scheelite-type BaWO4 by PBE0+SOC (remark: without LO-TO splitting) -> top optical phonon 960 cm-1; vs measured: highest zone-centre phonon 924 cm⁻¹ (scheelite, tetragonal, powder, Raman)
La6Al2O (space group #225), +0.75% [110] uniaxial strain by r2SCAN (remark: without LO-TO splitting) -> top optical phonon 275 cm-1
CaBr3 (space group #2) by r2SCAN (remark: without LO-TO splitting) -> top optical phonon 236 cm-1
KNa3TiS4 (space group #215) by PBEsol (remark: without LO-TO splitting) -> top optical phonon 419 cm-1
CaMn2P2 (space group #164), +0.75% [0001] uniaxial strain by SevenNet-l3i5 (machine-learned potential) (remark: without LO-TO splitting) -> top optical phonon 355 cm-1
Sr2MgPbTe4 (space group P2/m) by PET-OMAD-S (machine-learned potential) (remark: without LO-TO splitting) -> top optical phonon 177 cm-1
CsLiPtF6 (space group #149), in the RbLiPtF6 lattice by r2SCAN (remark: without LO-TO splitting) -> top optical phonon 607 cm-1
HgZn3S2Se2 (space group P3m1) by Stillinger-Weber (force field) (remark: without LO-TO splitting) -> top optical phonon 450 cm-1
Pb2SSe (space group I41/amd) by SevenNet-l3i5 (machine-learned potential) (remark: without LO-TO splitting) -> top optical phonon 159 cm-1
W2TiMoS8 (space group Pmm2) by rVV10 (remark: without LO-TO splitting) -> top optical phonon 419 cm-1
3C-SiC (space group #216), biaxial ε∥ = +1.5%, (110) plane by PBEsol (remark: without LO-TO splitting) -> top optical phonon 774 cm-1; vs measured: unstrained SiC (3C (zinc blende), F-43m): highest zone-centre phonon 797.5 cm⁻¹ (292 K, FTIR reflectance)
MgCdGe2As4 (space group #82), +1% [100] uniaxial strain by PBE0 (remark: without LO-TO splitting) -> top optical phonon 294 cm-1
Ba2OS (space group #166) by r2SCAN (remark: without LO-TO splitting) -> top optical phonon 296 cm-1
YZnSn2 (space group #129), biaxial ε∥ = +1%, (001) plane by LDA (remark: without LO-TO splitting) -> top optical phonon 193 cm-1
MnPdNi4 (space group #216) by r2SCAN (remark: doubtful; without LO-TO splitting) -> top optical phonon 387 cm-1
LiVO2 (space group P63/mmc), on the lattice of LiNbO2 by PBEsol (remark: without LO-TO splitting) -> top optical phonon 666 cm-1